Computed values

Ba2LuPO6 (Fm-3m), +1.6% biaxial strain in the (001) plane, other dimensions held / HSE06 hybrid DFT / computed smallest direct gap 5.972 eV / energy relative to the unstrained cell 7.660 meV/atom / mean in-plane stress, positive in tension 5.861 GPa
CuPO2 (I-42d), on the lattice of CuBO2 / MACE-MPA-0 (machine-learned potential) (remark: without LO-TO splitting) / top optical phonon 717 cm-1
MgSc2O4 (R3m) / mBJ / mean electron mass 1.31 m_e
Li$_5$H$_4$F (R$\bar{3}$m) / vdW-DF2 / volume 8.2 Å³/atom
Nb2Ni3Co (R-3m), at 10 GPa / DFT-LDA / volume 11.7 Å³/atom
ordered Hf$_{0.5}$Ti$_{0.5}$S$_2$ (P$\bar{3}$m1) / r2SCAN+D3(BJ) / computed smallest direct gap 0.682 eV
YPdZn4 (R3m) / r2SCAN meta-GGA / lattice constant a 5.157 Å / lattice constant c 12.95 Å / density 7.629 g/cm³ / mean distance to the nearest neighbour 2.721 Å
RuGe (Pm$\bar{3}$m) / r2SCAN meta-GGA / volume 13.6 Å³/atom
CsAu$_2$F$_3$ (Immm) / DFT (PBEsol) (remark: without LO-TO splitting) / top optical phonon 497 cm-1
CdRu$_2$Al$_3$ (P4/mmm) / r2SCAN meta-GGA / density of states within about 0.2 eV of the Fermi level 0.239 states/eV per atom
Na$_2$TiTeO$_6$ (R3), -0.8% biaxial strain in the (0001) plane / MACE-MPA-0 (machine-learned potential) / energy relative to the unstrained cell 1.373 meV/atom / mean in-plane stress, positive in tension -2.147 GPa
ScHf$_2$N$_3$ (P$\bar{3}$m1) / DFT (PBEsol) / resistivity times mean free path, ρλ (in the basal plane) 8.486 10⁻¹⁶ Ω m² / resistivity times mean free path, ρλ (along c) 11.29 10⁻¹⁶ Ω m² / Poisson's ratio (Hill average) 0.218 / longitudinal speed of sound in a polycrystal 6.753 km/s / transverse speed of sound in a polycrystal 4.056 km/s / elastic Debye temperature 595.2 K
wolframite-type InVO$_4$, +3% biaxial strain in the (001) plane / DFT (PBEsol) / volume 11.3 Å³/atom; vs experiment: unstrained InVO4 (Cmcm): volume = 13.53 Å³/atom (diffraction)
Mo3Cu (Cmmm) / mBEEF / density of states within about 0.2 eV of the Fermi level 0.575 states/eV per atom / mean Fermi velocity 6.248 10⁵ m/s
ordered HgSe$_{0.25}$S$_{0.75}$ (Amm2) / HSE06 hybrid DFT / energy of formation -0.21 eV/atom
Ga$_2$Sc$_2$AlN$_5$ (R3m) / BEEF-vdW / computed band gap 0.84 eV
Ag$_2$Hg$_2$Sc$_2$TeS$_5$ (P1) / vdW-DF-cx (remark: doubtful: it includes the strain energy of another functional's geometry) / energy of formation -0.83 eV/atom
Co$_4$CuAgAl$_2$ (Cmmm), +4.5% biaxial strain in the (001) plane / mBEEF / density of states within about 0.2 eV of the Fermi level 0.411 states/eV per atom / spin polarisation near the Fermi level -17.10 % / largest spin moment on one atom 1.628 μB
Br2ICl (C2/m) / r2SCAN+D3(BJ) / mean electron mass 1.51 m_e
CaAl$_2$B$_2$O$_7$ (R32), at 8 GPa / DFT-LDA / mean electronic relative permittivity 2.558 / long-wavelength refractive index (mean over directions) 1.599 / birefringence (extraordinary less ordinary index) -0.078
Cs$_2$TlIrCl$_6$ (Fm$\bar{3}$m) / MS2 / computed band gap 1.99 eV
MgZnTe2 (P-4m2), +1% biaxial strain in the (100) plane / r2SCAN meta-GGA / lattice constant c 6.400 Å / density 4.545 g/cm³ / mean distance to the nearest neighbour 2.706 Å / shortest distance from Te to its first shell of neighbours 2.674 Å / longest distance from Te to its first shell of neighbours 2.795 Å / strain normal to the (100) plane -0.712 %
Al$_3$P$_2$Sb (I$\bar{4}$m2), on the lattice of Al3P2As / HSE06 hybrid DFT / computed band gap 1.48 eV
SiC (P4$_2$/mnm), -1% uniaxial strain along [100] / r2SCAN meta-GGA / volume 10.7 Å³/atom; vs experiment: unstrained SiC (R3m): volume = 10.33 Å³/atom (diffraction)
AlTe (R3m) / TASK / computed smallest direct gap 3.235 eV
SO$_2$ (P2$_1$2$_1$2$_1$), at 2 GPa / B3LYP / computed band gap 4.17 eV
Rb$_2$LiIrBr$_6$ (P$\bar{3}$m1) / r2SCAN+SOC / computed band gap 1.82 eV
ordered ZnS$_{0.8}$Te$_{0.2}$ (I$\bar{4}$m2) / PET-OMAD-S (machine-learned potential) / shear modulus (Hill average) 30.79 GPa / Young's modulus (Hill average) 80.48 GPa / elastic constant C11 121.7 GPa / elastic constant C12 32.47 GPa / elastic constant C13 56.43 GPa / elastic constant C33 91.30 GPa
HgGeS (P3m1), -2.4% biaxial strain in the (0001) plane / BEEF-vdW / volume 29.0 Å³/atom
ZrIrAuIn (F-43m) / TM / volume 18.1 Å³/atom
Mo$_3$SnS$_7$Te (P3m1) / rVV10 / lowest optical phonon at the zone centre (negative if imaginary) 13.54 cm⁻¹
ordered Cd$_{0.25}$Zn$_{0.75}$Se (P$\bar{4}$m2) / B3LYP / computed smallest direct gap 2.281 eV; vs experiment: Cd0.25Zn0.75Se (alloy, F-43m): band gap = 2.46 eV (film, 15 K, photoluminescence)